reaction between adsorbed cyclo[C(C(CH3)2)CHCHC(CH2)CHCH] and adsorbed O that yields adsorbed cyclo[C(C(CH2)(CH3))CHCHC(CH2)CHCH] and OH on Ru(0001) | harmonic transition-state theory on rev-vdW-DF2 (remark: this method missed its lab check on barriers; the barrier may be too low, as DFT didn't follow the whole path) | log10 of the forward reaction rate per site in s⁻¹ at unit coverages and 200 °C: -1.1 | log10 of the forward reaction rate per site in s⁻¹ at unit coverages and 300 °C: 1.4 | log10 of the forward reaction rate per site in s⁻¹ at unit coverages and 400 °C: 3.2 | base-10 logarithm of the per-site reverse rate constant in s⁻¹ at 300 °C and unit coverages: 2.8
Ga-Zn-O in the amorphous phase (Ga:Zn at. ratio 5:1), O atom (bonded to 2 Ga and 1 Zn at 1.85 to 2.04 Å), non-defective cell, melt-quench realization 2 | r²SCAN (remark: such values missed their lab check; a learned potential made the glass; the sign means little, as η is near 1) | NQCC C_Q for ¹⁷O: 4.19 MHz | electric field gradient asymmetry parameter: 0.94
a-InGaZnO4 (cooling rate 270 K/ps), O atom (bonded to 2 In and 2 Zn; to 2 In and 1 Zn without the defect; 2.51 Å from the defect) at interstitial H (charge -1; as H on metal; nearest metals Zn at 1.7 Å, In at 2.0 Å, Zn at 2.1 Å, Ga at 2.7 Å and Ga at 3.4 Å) | LAK on r2SCAN geometries (remark: such values missed their lab check; a learned potential made the glass; usually not the lowest form at this charge) | NQCC C_Q for ¹⁷O: 2.22 MHz
dissociation step *CH3C → *CH3 + *C on the (100) facet of HfN terminated by both Hf and N | r2SCAN+rVV10//rev-vdW-DF2 (remark: the same calculation in rev-vdW-DF2 missed its lab check; the program warned about an electronic state) | intrinsic activation energy of the surface step, from the adsorbed reactant: 1.38 eV
RuAl in Pm-3m, No. 221, step along [011] on the Al-ended (100) surface, unreconstructed, one layer high, from the vicinal (5 -1 1) surface with terraces 10.5 Å wide, third lowest-energy edge termination in PBEsol at midway chemical potentials, whose least coordinated atom is Al with 7 neighbours, with 1 fewer Al atom per period than the crystal and its terraces would have | PBEsol | drop in ledge energy per repeat length on geometry optimization: -317 meV | excess broken bonds over the flat terrace per repeat unit of the step edge (bond length ≤ 3.09 Å): 4 | period along the step edge: 4.21 Å | step height: 2.98 Å
N-doped Σ3 (111)[1-10] symmetric tilt grain boundary of fcc Rh, 1 solute atom per 0.75 nm² | r²SCAN (remark: only its sign was checked against measurements; the host has moments that may be an artifact) | change in Griffith work of interfacial separation per solute atom (Rice-Wang, negative if embrittling), solute kept at the site where cleavage finds it: -0.47 eV | segregation-induced change in ideal work of fracture per unit area, solute staying at its as-cleaved site: -0.10 J/m^2
NiAl in Pm-3m, No. 221, (100) facet, outer planes as cut: Al/Ni/Al/Ni at depths of 0.0/1.4/2.9/4.3 Å | optB88-vdW//rev-vdW-DF2 (remark: not checked against measurements) | WF: 4.17 eV [measured: NiAl (CsCl structure (B2), Pm-3m): work function 4.81 eV ((110) face, photoemission low-energy cutoff)]
Si(111):H with a single H on every topmost Si atom, surface Si atom (bonded to 3 Si, and to O of the adsorbate; 0.8 Å below the adsorbate-free surface's top heavy atom) beside reacted MoO2Cl2 (split into Cl2MoO (on H and Si) and O (on Si)), areal coverage of 0.87 per square nanometer | r2SCAN on r2SCAN+rVV10 geometries (remark: other products may be lower) | ground-state Bader charge of Si: 0.47 e | Bader charge of Si with the core hole (hole charge included): -0.49 e